DFT results

Ag4Sn (No. 12); DFT-PBEsol; V/N: 18 Å³ per atom
FeIr3 (No. 194); OFR2 (remark: not the ground state); V/N: 14 Å³ per atom
ordered In0.75Ga0.25P0.25As0.75 (No. 8); SevenNet-0 (machine-learned potential); V/N: 27 Å³ per atom
ordered MgS0.5Te0.5 (No. 1); DFT-r2SCAN; V/N: 28 Å³ per atom
In3GaAs4 (I4/mmm), at 1 GPa; DFT-PBEsol; V/N: 21 Å³ per atom
LuAsO3 (No. 160); DFT-HSE06; V/N: 17 Å³ per atom
Mn3ZnSeTe3 (No. 156); PET-OMat-S (machine-learned potential); V/N: 30 Å³ per atom
Y3InS6 (No. 36), -1.5% uniaxial strain along [100]; DFT-HSE06; V/N: 23 Å³ per atom
HfMoSi (No. 62); DFT-r2SCAN; V/N: 16 Å³ per atom
MoCu3 (No. 225); DFT-PBEsol; V/N: 13 Å³ per atom
La2PdAs2 (No. 194), at 1.5 GPa; r²SCAN-L; V/N: 25 Å³ per atom
Lu2Cr2C3 (No. 12), +0.8% biaxial strain in the (100) plane; DFT-r2SCAN; V/N: 13 Å³ per atom
Gd6TaO12 (No. 148); MACE-MPA-0 (machine-learned potential); V/N: 14 Å³ per atom
Sc2S2Te (No. 71); DFT-r2SCAN; V/N: 25 Å³ per atom
Nb2C (P-3m1); HSEsol; V/N: 14 Å³ per atom
Pt12AlSi3 (No. 123); DFT-r2SCAN; V/N: 15 Å³ per atom
FeNiSe (No. 164); rev-vdW-DF2; V/N: 16 Å³ per atom
TiPt4S4Se6 (No. 156); rev-vdW-DF2; V/N: 20 Å³ per atom
MgVSe2 (No. 12); MS-PBEl; V/N: 20 Å³ per atom
ZnN6 (C2); PET-MAD-S 1.6 (machine-learned potential); V/N: 14 Å³ per atom
TiAlN2 (No. 156); DFT-r2SCAN; V/N: 11 Å³ per atom
SrCu2PbSb2 (No. 164); DFT (LDA); V/N: 24 Å³ per atom
Zr2Ru3IrSi2Ge (Amm2); DFT-r2SCAN; V/N: 15 Å³ per atom
Na3VTe4 (R3m), at 4.5 GPa; DFT-PBEsol; V/N: 25 Å³ per atom
Ti3Mo2C2N3 (R3m), at 5 GPa; DFT-r2SCAN; V/N: 10 Å³ per atom
Ru5Ni2Si2Ge2 (P3m1); MACE-MPA-0 (machine-learned potential); V/N: 14 Å³ per atom
Mo6SnPb (No. 200); DFT-PBEsol; V/N: 16 Å³ per atom
purple tungsten oxide (No. 10), +1.5% biaxial strain in the (001) plane; r²SCAN+SOC; V/N: 13 Å³ per atom [measured: unstrained W18O49 (P2/m): volume = 13.16 Å³/atom (diffraction)]
V2Ni12Si7 (P-3); DFT-PBEsol; V/N: 12 Å³ per atom
VFe (No. 123); DFT (LDA); V/N: 11 Å³ per atom [measured: VFe (Pm-3m): volume = 12.32 Å³/atom (diffraction)]
MgPb3Sn2S6 (No. 156), -0.5% biaxial strain in the (0001) plane; DFT-PBEsol; V/N: 24 Å³ per atom
zirconium orthogermanate (No. 88); DFT-HSE06; V/N: 10 Å³ per atom [measured: volume = 10.41 Å³/atom (diffraction)]